PBEsol run on Hf1 O6 Sr2 Zr1 (space group Pmm2), on the lattice of Sr2HfTiO6 finished: electron effective mass = 0.58 m0
PBE run on Cl3 N3 Ni2 Sc2 (space group P-6m2) finished: ΔEf = -0.56 eV atom⁻¹
PBEsol run on Zr2MoRu3Si3 (space group Amm2), +2% uniaxial strain along [100] finished: cell volume per atom = 15.0 A^3/atom
PBE run on S4 Sn1 Zr1 (space group P-3m1) (remark: doubtful: it includes the strain energy of another functional's geometry) finished: ΔEf = -0.95 eV atom⁻¹
PBE run on Cd1 Co4 Mg1 O6 (space group P3m1) finished: magnetic moment per atom = 1.00 μ_B/atom
PBEsol run on tungsten trisulfide (space group P6/mmm) finished: density = 4.257 g/cm^3, average nearest-neighbor distance = 2.324 Å, lattice parameter a = 9.033 Å, cell parameter along the c axis = 4.637 Å, ⟨d⟩ from the S site to its 2 NNs = 2.326 Å
MACE-MPA-0 (machine-learned potential) run on Mg1 O2 Pd1 (space group R-3m) finished: minimum optical phonon frequency ω_min at the Γ point (imaginary modes negative) = 71.39 cm^-1
PBEsol run on Al1 Ga1 O3 (space group Cm), +1.5% biaxial strain in the (001) plane finished: elastic strain energy = 4.608 meV per atom, average of the two in-plane principal stresses (tension taken as positive) = 5.253 GPa
PBE run on Ge1 Sb1 Sc1 Te4 (space group I-4m2) finished: lattice parameter a = 6.033 Å, cell parameter along the c axis = 11.92 Å, density = 5.739 g/cm^3, average nearest-neighbor distance = 2.968 Å, smallest first-neighbour distance of scandium = 2.904 Å, largest Sc–ligand distance in the first coordination shell = 3.017 Å
rSCAN run on Se4 Sn1 Ta1 (space group P2/m) (remark: doubtful: it includes the strain energy of another functional's geometry) finished: ΔEf = -0.64 eV atom⁻¹
PBEsol run on Ag2 Na1 (space group Fd-3m) finished: cell volume per atom = 20.1 A^3/atom; vs expt.: volume 20.72 Å³/atom (diffraction)
LDA run on sphalerite (zinc sulfide), +1% biaxial strain in the (001) plane finished: minimum optical phonon frequency ω_min at the Γ point (imaginary modes negative) = 286.5 cm^-1, ⟨ε∞⟩ = 6.130, zero-frequency electronic refractive index (directional average) = 2.476, birefringence n∥ − n⊥ relative to the optic axis = -0.018; vs expt.: unstrained ZnS (cubic, F-43m): refractive index 2.36 (polycrystal, at 600 nm, CVD, hot isostatically pressed, multispectral grade); unstrained ZnS (wurtzite, P63mc): size of the birefringence 0.02; unstrained ZnS (zincblende, F-43m): electronic permittivity 5.14
PET-OMat-S+D3(BJ) (machine-learned potential) run on TaNbP2 (space group Pc) finished: minimum optical phonon frequency ω_min at the Γ point (imaginary modes negative) = 132.6 cm^-1
rev-vdW-DF2 run on GeO (space group Cmc21), at 1 GPa finished: electron effective mass = 0.36 m0
PBEsol run on Zr2Ta3C5 (space group R-3m), -2.4% biaxial strain in the (0001) plane finished: density of states N(E) averaged over approximately EF ± 0.2 eV = 0.268 states/eV per atom, elastic strain energy = 26.41 meV per atom, average of the two in-plane principal stresses (tension taken as positive) = -15.50 GPa
PBE+D3(BJ) run on In8 S2 Se3 Te3 (space group Pm) finished: density = 5.394 g/cm^3, average nearest-neighbor distance = 2.657 Å, lattice parameter a = 7.073 Å, unit-cell parameter b = 4.112 Å, cell parameter along the c axis = 16.97 Å, β (conventional cell) = 91.65 deg